First-principles data

formula, symmetry, case, experiment, method, remark, result
NaLuO₂, "R3̄m, No. 166", -, -, r2SCAN+rVV10, -, total magnetic moment per atom 0.00 μB per atom
Ni₃In₂Bi, "P6/mmm, No. 191", -, -, r2SCAN, -, total magnetic moment per atom 0.00 μB per atom
lanthanum tungsten nitride, "Pna2₁, No. 33", (100) face, -, r2SCAN, -, surface energy 1.55 J/m^2
Ni₂Pt₂H, "R3̄m, No. 166", -, -, r2SCAN, -, ΔEf -0.02 eV per atom
Ag2SnSe3, Cc, -, -, r2SCAN, -, total magnetic moment per atom 0.00 μB per atom
IrAsSe, "R3̄, No. 148", -, -, r2SCAN+rVV10, -, shear elastic modulus 114 GPa; Young's modulus 281 GPa
TaRh, "P4/mmm, No. 123", -, -, "r2SCAN, from the Fermi surface", -, mean plasma frequency 7.48 eV
Sr₇ZnMn₁₆F₄₈, "P3̄1m, No. 162", -, -, HSE06, -, total magnetic moment per atom 0.00 μB per atom
Ca₁₀Al₃Ti₄Ta₃Si₁₀O₅₀, "P1̄, No. 2", -, -, r2SCAN, -, STH level depth 2.84 eV; EST (hole) 1.18 eV
ScIn(BO₃)₂, "R3̄, No. 148", -, -, r2SCAN, -, cell volume per atom 10.2 A^3/atom
Li₃Ba₄CuP₄, "P6₃/mmc, No. 194", -, -, "the study of doping limits (r2SCAN+rVV10, against HSE06's band edges)", -, p-type doping limit relative to the valence band maximum -0.41 eV; n-type Fermi-level pinning position below the conduction band edge 0.30 eV
Pt5Al3, Cmmm, -, Pt5Al3 (Pbam): density = 15.342 g/cm³ (X-ray), r2SCAN, -, crystal density 15.07 g/cm^3; formation energy ΔEcp relative to the most competing phases 6 meV/atom; cohesive energy (E_coh) 5.85 eV per atom; total density of states (TDOS) at EF 0.29 per eV per atom
LaCeNiCu₂, "Cmcm, No. 63", -, -, PBEsol, the magnetic order is undecided, largest atomic magnetic moment 0.12 μ_B; Js 0.02 T; absolute value of the spin polarization at EF 8 %; energy change from FM to the most stable non-FM ordering 0.0 meV per magnetic atom
barium nitridoborate, "P2₁2₁2₁, No. 19", -, -, r2SCAN, -, ΔEf -1.23 eV per atom
Nb₅Se₂S₂, "P4₂/n, No. 86", (110) face, -, r2SCAN, -, work function 3.76 eV
CaCeSc4Nb6O24, P-1, element: O, -, r2SCAN, -, surface V_O formation energy 4.26 eV
LiCo₆Ge₆, "P6/mmm, No. 191", -, -, r2SCAN, -, ΔEf -0.11 eV per atom
La2Pd3O9, I23, -, -, r2SCAN, -, crystal density 6.59 g/cm^3; formation energy ΔEcp relative to the most competing phases -14 meV/atom; cohesive energy (E_coh) 4.96 eV per atom
indium arsenide, "Pbam, No. 55", -, InAs (F-43m): volume = 27.79 Å³/atom (diffraction), r2SCAN, -, cell volume per atom 29.2 A^3/atom
TmCuO₂, "R3̄m, No. 166", -, -, r2SCAN, -, STH level depth 0.63 eV; EST (hole) 0.07 eV
Ba₂La₂GeS₃, "Pmma, No. 51", (001) face, -, PBEsol, -, surface energy 0.28 J/m^2
Mg₃Rh₂Pd₂Pb, "P4/mmm, No. 123", (001) face, -, r2SCAN, -, work function 4.08 eV
RhPtP, "F4̄3m, No. 216", -, -, r2SCAN, -, total magnetic moment per atom 0.00 μB per atom
Cu₂Pt₂Ru₃IrO₁₆, "Imm2, No. 44", -, -, r2SCAN, -, ΔEf -0.87 eV per atom
ScMoO₂, "C2/c, No. 15", -, -, r2SCAN+U, -, bulk modulus B0 141 GPa
Zn2Be2Se3S, Pmn21, -, -, "r2SCAN, without spin-orbit coupling, at 300 K", -, conduction-band density of states effective mass 0.72 m_0; hole DOS mass 0.92 m_0
Li₆InN₃, "C2/m, No. 12", -, -, r2SCAN, -, crystal density 3.41 g/cm^3; cohesive energy (E_coh) 3.06 eV per atom
Ti₂AlO, "P6₃/mmc, No. 194", spin-unpolarized, -, r2SCAN, -, ΔEf -1.60 eV per atom
Ni3Be, I4/mmm, -, -, r2SCAN, -, ΔEf -0.14 eV per atom
La4GeTe4, Cmce, -, -, r2SCAN+D4, -, crystal density 6.51 g/cm^3; formation energy ΔEcp relative to the most competing phases 44 meV/atom
Si(SO₄)₂, "Pnnm, No. 58", -, -, HSEsol, -, calculated Eg (direct) 6.57 eV; crystal density 3.16 g/cm^3; formation energy ΔEcp relative to the most competing phases 36 meV/atom
ZnIn₃Al₃SnN₈, "P1, No. 1", -, -, G0W0 with spin-orbit coupling, -, calculated VBM–CBM gap 2.55 eV